Simulation summary

## rhombohedral CKN (R3m), P = 5 GPa
DFT-PBEsol results
computed energy band gap: 4.3 eV

## cubic NbPt$_3$ (Pm-3m), -0.75% [001] uniaxial strain
SOGGA results
mean atomic volume: 15 Å³/atom
measured: unstrained NbPt3 (P21/m): volume 15.35 Å³/atom (diffraction)

## tetragonal AlSe$_4$SrTl (P4/nbm)
DFT-PBEsol results
remark: doubtful: the gap is so narrow that the bands may be inverted
m$_h$* (harmonic average over directions): 0.982 m_0

## SnBrI (Pnma)
vdW-DF2 results
Voigt–Reuss–Hill shear modulus: 4.61 GPa
polycrystalline Young's modulus (Hill): 12.07 GPa
Hill-averaged Poisson ratio: 0.307

## rhombohedral AgIMg$_2$O$_6$ (R3), R3-type order, 62% pairs of dissimilar atoms
vdW-DF-cx results
remark: doubtful: it includes the strain energy of another functional's geometry
energy per atom referenced to the R3-ordered phase with 100% unlike pairs: 40.42 meV/atom

## tetragonal Ga$_3$IrNi$_{12}$ (P4/mmm)
MACE-MPA-0 (machine-learned potential) results
Voigt–Reuss–Hill shear modulus: 81.79 GPa
polycrystalline Young's modulus (Hill): 214.1 GPa
C11: 255.1 GPa
C12: 153.3 GPa
C13: 155.1 GPa
C33: 244.3 GPa

## monoclinic C$_6$H$_{16}$ClIN$_2$Zn (C2/c)
r²SCAN+D3(BJ) results
mean atomic volume: 11 Å³/atom
measured: volume 10.90 Å³/atom (100 K, diffraction)

## tetragonal ordered MgSn$_{0.5}$Si$_{0.5}$N$_2$ (I-4), +2% [001] uniaxial strain
DFT-r2SCAN results
computed energy band gap: 2.6 eV

## trigonal Al$_4$In$_2$N$_5$Sb (P3m1)
DFT-HSE06 results
computed energy band gap: 0.0 eV

## tetragonal B$_2$MgO$_4$ (I4/m)
SevenNet-l3i5 (machine-learned potential) results
C44: 21.26 GPa
Hill-averaged Poisson ratio: 0.120
longitudinal wave speed c$_L$ in a polycrystal: 6.569 km s⁻¹
shear sound speed (polycrystalline): 4.315 km s⁻¹
Debye temperature from elastic constants: 652.4 K

## monoclinic Al$_2$NiS$_4$ (C2/m)
PET-OMat-S (machine-learned potential) results
remark: not the ground state
compression modulus: 79 GPa

## VMnFe4 (F-43m)
PBEsol+DMFT results
computed energy band gap: 0.0 eV

## tetragonal S$_4$SnZr (P-4m2), uniaxial ε_[001] = -3%, ε$_⊥$ = 0
PET-MAD-S 1.6+D3(BJ) (machine-learned potential) results
energy difference ΔE with respect to the unstrained lattice: 4.745 meV/atom
uniaxial stress (tension positive): -2.221 GPa

## Zr6W (R-3)
EAM (force field) results
lowest q = 0 optical phonon frequency ν$_{opt}$ (minus sign if imaginary): 32.90 1/cm

## Pb3CdSeTe3 (Cm), +3% biaxial strain in the (001) plane, other dimensions held
DFT-HSE06 results
computed minimum vertical band gap: 1.325 eV

## orthorhombic Cd$_3$STe$_2$ (Imm2)
Stillinger-Weber (force field) results
mean atomic volume: 31 Å³/atom